Simulation summary

Compound & Symmetry & System & Theory & Result & experiment \\
\hline
Be2(BO3)F & R32 & - & r2SCAN & bulk modulus 132 GPa & - \\
V3Ni20P6 & Fm-3m & - & r2SCAN & volume 11 Å³ per atom & - \\
manganese monogermanide & P6/mmm & - & r2SCAN & density 6.96 g/cm³; energy above competing phases 56 meV/atom; cohesive energy 3.65 eV/atom; states at Fermi level 0.30 per eV per atom & - \\
barium uranium oxide BaU$_2$O$_6$ & Fm-3m & - & r2SCAN+U & energy of formation -3.5 eV per atom & - \\
radium manganese nitride RaMn$_2$N$_2$ & Pnma & - & r2SCAN & density 7.77 g/cm³; energy above competing phases 18 meV/atom; cohesive energy 4.09 eV/atom & - \\
TbZrVO6 & P4/nmm & - & r2SCAN & volume 13 Å³ per atom & - \\
YTi7O12 & C2/c & - & r2SCAN+U & bulk modulus 183 GPa & - \\
yttrium ruthenium vanadium oxide YRuVO$_6$ & C2 & - & r2SCAN & calculated least direct gap 1.15 eV & - \\
Mn3Fe3Si2B & P-62m & - & r2SCAN & largest atomic moment 2.88 μB; magnetisation 1.83 T; size of the spin polarisation at Fermi level 62 %; lead of parallel spins over the best other order 46 meV per magnetic atom & - \\
Lu2FeCoC2 & P-4m2 & double counting: fixed, bands: r2scan, kelvin: 600 & r2SCAN+DMFT at 600 K with a fixed double counting, paramagnetic & paramagnet's gap by DMFT 0.0 eV; paramagnet's largest lasting local moment along one axis by DMFT 1.01 μB; largest instantaneous local moment along one axis by DMFT 1.92 μB & - \\
orthorhombic CuAl$_{2}$SbO$_{6}$ & #33 & - & r2SCAN+rVV10 & volume 10 Å³ per atom & - \\
ordered In$_{0.375}$Al$_{0.625}$As & C2 & - & HSE06 & calculated band gap 1.8 eV & - \\
Mn$_2$FeBe intermetallic & Imm2 & - & r2SCAN & net moment 0.0 μB per atom & - \\
NiGe$_2$O$_5$ & P-1 & - & r2SCAN+U & energy of formation -1.7 eV per atom & - \\
lanthanum iron silicide La$_2$Fe$_3$Si$_4$ & Cmcm & - & r2SCAN & largest atomic moment 2.44 μB; magnetisation 0.00 T; size of the spin polarisation at Fermi level 0.00 %; lead of parallel spins over the best other order -13 meV per magnetic atom & - \\
TiV2O6 & C2/m & - & r2SCAN+U & calculated band gap 1.3 eV & - \\
zincblende boron phosphide & - & - & HSE06 & calculated band gap 1.9 eV & band gap = 2.2 eV (powder, optical spectroscopy) \\
Ac4Ni3Pt2Hf5Ge4As2F10 & R3m & - & HSE06 & calculated least direct gap 1.24 eV; density 9.70 g/cm³; energy above competing phases 22 meV/atom & - \\
Ni$_4$Pd$_4$Cu intermetallic & I4/mmm & - & r2SCAN & volume 13 Å³ per atom & - \\
yttrium phosphide Y$_5$P$_4$ & I4/m & - & HSE06 & calculated band gap 0.0 eV & - \\
NbRuIn$_2$Sn$_3$ intermetallic & Fmm2 & - & r2SCAN & density 8.27 g/cm³; energy above competing phases 95 meV/atom; cohesive energy 3.98 eV/atom; states at Fermi level 0.41 per eV per atom & - \\
tantalum osmium carbide Ta$_{21}$Os$_8$C$_{18}$ & P-1 & NSP calculation & r2SCAN & energy of formation -0.5 eV per atom & - \\
Mn2VO6 & P21/c & - & r2SCAN+U & calculated least direct gap 0.72 eV & - \\
ZnThO3 & Pnma & (100) surface & r2SCAN & ionization potential 5.5 eV & - \\
nickel tin oxide NiSn$_2$O$_5$ & P2$_1$/m & - & r2SCAN+U+rVV10 & density 6.55 g/cm³; energy above competing phases 110 meV/atom & - \\
KBaAlO3 & Cc & - & r2SCAN & net moment 0.0 μB per atom & - \\
gallium aluminum arsenide Ga$_2$AlAs$_3$ & Imm2 & - & HSE06 & calculated least direct gap 1.82 eV & - \\
mercury molybdenum selenide HgMoSe$_2$ & R3m & - & AFQMC on cohesion (against r2SCAN+rVV10) & correction by AFQMC to the cohesive energy 0.19 eV per atom & - \\
scandium vanadium telluride Sc$_2$VTe$_5$ & C2/m & - & HSE06+D3 & largest atomic moment 2.52 μB; magnetisation 0.00 T & - \\
hafnium tin niobium oxide Hf$_2$Sn$_4$Nb$_2$O$_{13}$ & P1 & - & r2SCANh & net moment 0.0 μB per atom & - \\
platinum chromium titanium oxide Pt$_2$CrTiO$_6$ & Cmmm & - & r2SCAN+U & largest atomic moment 2.26 μB; magnetisation 0.23 T; size of the spin polarisation at Fermi level 24 %; lead of parallel spins over the best other order 4 meV per magnetic atom & - \\
LaPt intermetallic & P6$_3$/mmc & - & r2SCAN & net moment 0.0 μB per atom & - \\